Simulation summary

According to SOGGA, Al4In2As5Sb [P3m1, #156] has a calculated band gap of 0.40 eV. At the LDA level, Sc9In2GaN3 [P-3m1] (remark: doubtful: it includes the strain energy of another functional's geometry) shows a formation energy of -1.45 eV/atom. At the optB88-vdW level, SnPt6Ti [P4/mmm, #123] shows a density of states within about 0.2 eV of the Fermi level of 0.351 states/eV per atom. According to HSE06, In2KTlO2 [Cm, #8] (at 2 GPa) has a calculated band gap of 0.00 eV. At the SOGGA level, ordered Cd0.25Hg0.75S0.25Te0.75 [Pmm2, #25] shows a reflectance at 589 nm of 37.14 %, a refractive index at 589 nm of 3.209, an extinction coefficient at 589 nm of 1.644, a refractive index at 193 nm of 1.417 and an extinction coefficient at 193 nm of 2.123. At the TM level, CuPtAl12 [R-3] shows a density of states within about 0.4 eV of the Fermi level of 0.375 states/eV per atom. At the SCAN level, CdZn5Se2Te4 [P3m1] (remark: doubtful: it includes the strain energy of another functional's geometry) shows a formation energy of -0.53 eV/atom. According to r2SCAN, RuSrO3 [P6_3mc, #186] (at 10 GPa) has a lattice constant a of 5.334 Å, a lattice constant c of 4.952 Å, a density of 6.443 g/cm³, a mean distance to the nearest neighbour of 2.101 Å, a shortest distance from Ru to its first shell of neighbours of 1.965 Å and a longest distance from Ru to its first shell of neighbours of 1.981 Å. In experiments on RuSrO3 (orthorhombic, Pnma) at ambient pressure, the density is 6.484 g/cm³. According to MACE-MPA-0 (machine-learned potential), ordered PtSi0.25Ge0.75 [Pm, #6] (-2% biaxial strain in the (100) plane) has an energy relative to the unstrained cell of 7.145 meV/atom and a mean in-plane stress, positive in tension of -3.513 GPa. At the r2SCAN level, NiFe2B [I-4, #82] (+3% uniaxial strain along [100]) shows a density of states within about 0.4 eV of the Fermi level of 0.645 states/eV per atom, a spin polarisation near the Fermi level of -50.65 %, a largest spin moment on one atom of 2.792 μB, an energy relative to the unstrained cell of 4.875 meV/atom and a uniaxial stress, positive in tension of 5.124 GPa. At the PBEsol level, SmCoSi [P4/nmm] shows a density of states within about 0.2 eV of the Fermi level of 3.163 states/eV per atom, a spin polarisation near the Fermi level of 79.33 % and a largest spin moment on one atom of 5.487 μB. According to rigid-ion Morse (force field), tetragonal TiCaO3 [I4/mcm, #140] has a volume of 11.3 Å³/atom. As measured, it has a volume of 11.76 Å³/atom (298 K, diffraction).